DFT results

Calculations on SrSbSe2F (P4/nmm, #129) ((001) in-plane biaxial strain of +2.4%) with SevenNet-l3i5+D3(BJ) (machine-learned potential) yield a V/N of 24 Å3/atom.
When unstrained SiC (F-43m) is measured, the volume is 10.35 Å³/atom (diffraction). Calculations on 3C-SiC (F-43m) (-1.5% uniaxial strain along [110]) with GFN1-xTB (tight binding) yield a V/N of 11 Å3/atom.